Simulation summary

Formula	Symmetry	Theory	Result	observed
Be1 Cd3 S4	P-43m	r2SCAN	dE_g/dP 43.2 meV/GPa; calculated volume deformation potential of the band gap aV -2.94 eV; calculated dE_g^dir/d ln V -3.25 eV; modulus of hydrostatic compression 68.0 GPa	-
AgAsS2O8	R-3	r2SCAN	dE_g/dP 73.4 meV/GPa; calculated volume deformation potential of the band gap aV -2.99 eV; modulus of hydrostatic compression 40.7 GPa	-
YNbPt2Sn2	Pmn21	r2SCAN	dE_g/dP 0.7 meV/GPa; calculated volume deformation potential of the band gap aV -0.09 eV; calculated dE_g^dir/d ln V -0.67 eV; modulus of hydrostatic compression 131 GPa	-
RhV3O9	C2/c	r2SCAN	dE_g/dP -43.3 meV/GPa; calculated volume deformation potential of the band gap aV 1.88 eV; calculated dE_g^dir/d ln V 1.55 eV; modulus of hydrostatic compression 43.4 GPa	-
C7H13Cl3HgN2	Cc	r2SCAN+rVV10	dE_g/dP -87.8 meV/GPa; calculated volume deformation potential of the band gap aV 0.94 eV; calculated dE_g^dir/d ln V 1.12 eV; modulus of hydrostatic compression 10.7 GPa	-
Ba1 Cu2 Se2	Pnma	r2SCAN	dE_g/dP 41.6 meV/GPa; calculated volume deformation potential of the band gap aV -2.62 eV; calculated dE_g^dir/d ln V -2.62 eV; modulus of hydrostatic compression 63.0 GPa	-
Br3 Cs1 Yb1	Pm-3m	r2SCAN+rVV10	dE_g/dP 99.9 meV/GPa; calculated volume deformation potential of the band gap aV -2.55 eV; calculated dE_g^dir/d ln V -2.55 eV; modulus of hydrostatic compression 25.5 GPa	-
Na4Cu(P3O9)2·4H2O	P-1	r2SCAN	dE_g/dP -101 meV/GPa; calculated volume deformation potential of the band gap aV 3.58 eV; calculated dE_g^dir/d ln V 3.46 eV; modulus of hydrostatic compression 35.6 GPa	-
titanium(IV) oxide-II	Pbcn	r2SCAN	dE_g/dP 13.3 meV/GPa; calculated volume deformation potential of the band gap aV -3.04 eV; calculated dE_g^dir/d ln V -3.28 eV; modulus of hydrostatic compression 228 GPa	bulk modulus = 258 GPa (powder); TiO2 (rutile, P42/mnm): pressure slope of the gap = 11.7 meV/GPa (298 K, direct forbidden edge)
sodium beryllium borate fluoride	C2	r2SCAN	dE_g/dP 168 meV/GPa; calculated volume deformation potential of the band gap aV -5.13 eV; calculated dE_g^dir/d ln V -5.13 eV; modulus of hydrostatic compression 30.5 GPa	-
As1 Sb1 Sr2 Zn1	Cmc21	r2SCAN+rVV10	dE_g/dP 40.2 meV/GPa; calculated volume deformation potential of the band gap aV -1.75 eV; calculated dE_g^dir/d ln V -1.75 eV; modulus of hydrostatic compression 43.6 GPa	-
N3 Sc1 W1	P21/m	r2SCAN	dE_g/dP -7.6 meV/GPa; calculated volume deformation potential of the band gap aV 1.06 eV; calculated dE_g^dir/d ln V -1.90 eV; modulus of hydrostatic compression 140 GPa	-
TiSe2O5	C2/c	r2SCAN+U+rVV10	dE_g/dP -21.3 meV/GPa; calculated volume deformation potential of the band gap aV 0.73 eV; calculated dE_g^dir/d ln V 0.61 eV; modulus of hydrostatic compression 34.3 GPa	-
Ag1 Cs2 S4 Ta1	Fddd	r2SCAN+rVV10	dE_g/dP -52.9 meV/GPa; calculated volume deformation potential of the band gap aV 0.95 eV; calculated dE_g^dir/d ln V 0.02 eV; modulus of hydrostatic compression 18.0 GPa	-
As1 Ga1 O6 Zn2	C2/c	r2SCAN	dE_g/dP 46.0 meV/GPa; calculated volume deformation potential of the band gap aV -8.01 eV; calculated dE_g^dir/d ln V -7.36 eV; modulus of hydrostatic compression 174 GPa	-
Au1 Ba1 La1 S3	Cmcm	r2SCAN+rVV10	dE_g/dP -15.0 meV/GPa; calculated volume deformation potential of the band gap aV 0.82 eV; calculated dE_g^dir/d ln V -1.27 eV; modulus of hydrostatic compression 54.5 GPa	-
C6H4BO2Cl	C2/c	r2SCAN+rVV10	dE_g/dP -262 meV/GPa; calculated volume deformation potential of the band gap aV 2.88 eV; calculated dE_g^dir/d ln V 3.17 eV; modulus of hydrostatic compression 11.0 GPa	-
Cu1 O5 S2	C2/c	r2SCAN+rVV10	dE_g/dP 0.2 meV/GPa; calculated volume deformation potential of the band gap aV 0.00 eV; calculated dE_g^dir/d ln V 0.04 eV; relative change in magnetic moment per unit volumetric strain, (dM/M)/(dV/V) -0.05; modulus of hydrostatic compression 21.1 GPa	-
Ba2 Ga2 Mg1 P4	C2/m	r2SCAN	dE_g/dP -16.9 meV/GPa; calculated volume deformation potential of the band gap aV 0.88 eV; calculated dE_g^dir/d ln V -1.04 eV; modulus of hydrostatic compression 52.0 GPa	-
Br2 Cu1 O2 Sr2	I4/mmm	r2SCAN+rVV10	dE_g/dP 9.1 meV/GPa; calculated volume deformation potential of the band gap aV -0.28 eV; calculated dE_g^dir/d ln V 0.60 eV; relative change in magnetic moment per unit volumetric strain, (dM/M)/(dV/V) 0.02; modulus of hydrostatic compression 30.4 GPa	-
Mg2 N3 Ta1	Cmc21	r2SCAN	dE_g/dP -4.8 meV/GPa; calculated volume deformation potential of the band gap aV 0.61 eV; calculated dE_g^dir/d ln V -0.06 eV; modulus of hydrostatic compression 127 GPa	-
VSi2O6	C2/c	r2SCAN+U	dE_g/dP -4.4 meV/GPa; calculated volume deformation potential of the band gap aV 0.54 eV; calculated dE_g^dir/d ln V 0.58 eV; relative change in magnetic moment per unit volumetric strain, (dM/M)/(dV/V) 0.40; modulus of hydrostatic compression 124 GPa	-
Cu1 Ni1 O12 V4	C2	r2SCAN+U	dE_g/dP 8.2 meV/GPa; calculated volume deformation potential of the band gap aV -0.59 eV; calculated dE_g^dir/d ln V -0.59 eV; relative change in magnetic moment per unit volumetric strain, (dM/M)/(dV/V) -0.02; modulus of hydrostatic compression 71.6 GPa	-
CoIn2SnO6	R3	r2SCAN+U	dE_g/dP 7.5 meV/GPa; calculated volume deformation potential of the band gap aV -1.26 eV; calculated dE_g^dir/d ln V -1.26 eV; relative change in magnetic moment per unit volumetric strain, (dM/M)/(dV/V) 0.01; modulus of hydrostatic compression 169 GPa	-
C16H10Br2F4N6O2	P-1	r2SCAN+rVV10	dE_g/dP -71.2 meV/GPa; calculated volume deformation potential of the band gap aV 0.93 eV; calculated dE_g^dir/d ln V 0.76 eV; modulus of hydrostatic compression 13.0 GPa	-
Hf2 N2 S1	P63/mmc	r2SCAN	dE_g/dP 0.4 meV/GPa; calculated volume deformation potential of the band gap aV -0.08 eV; calculated dE_g^dir/d ln V -0.90 eV; modulus of hydrostatic compression 179 GPa	-
Ba2 N1 Sb1 Zn1	P21/m	r2SCAN+rVV10	dE_g/dP -11.8 meV/GPa; calculated volume deformation potential of the band gap aV 0.52 eV; calculated dE_g^dir/d ln V 0.96 eV; modulus of hydrostatic compression 44.3 GPa	-
niobium oxide trifluoride	P212121	r2SCAN	dE_g/dP -23.7 meV/GPa; calculated volume deformation potential of the band gap aV 0.79 eV; calculated dE_g^dir/d ln V 0.93 eV; modulus of hydrostatic compression 33.5 GPa	-
Fe8O9	P-1	r2SCAN+U	dE_g/dP -20.5 meV/GPa; calculated volume deformation potential of the band gap aV 3.20 eV; calculated dE_g^dir/d ln V 3.21 eV; relative change in magnetic moment per unit volumetric strain, (dM/M)/(dV/V) 0.11; modulus of hydrostatic compression 156 GPa	-
Cd1 Te4 Zn3	P-43m	r2SCAN+rVV10	dE_g/dP 84.8 meV/GPa; calculated volume deformation potential of the band gap aV -4.19 eV; calculated dE_g^dir/d ln V -4.19 eV; modulus of hydrostatic compression 49.4 GPa	-
Cr1 P1 Te1	P213	r2SCAN	dE_g/dP 29.3 meV/GPa; calculated volume deformation potential of the band gap aV -2.45 eV; calculated dE_g^dir/d ln V -2.55 eV; relative change in magnetic moment per unit volumetric strain, (dM/M)/(dV/V) 0.55; modulus of hydrostatic compression 83.6 GPa	-
Br3 P1 Sr3	I4132	r2SCAN+rVV10	dE_g/dP -117 meV/GPa; calculated volume deformation potential of the band gap aV 2.69 eV; calculated dE_g^dir/d ln V 2.26 eV; modulus of hydrostatic compression 23.0 GPa	-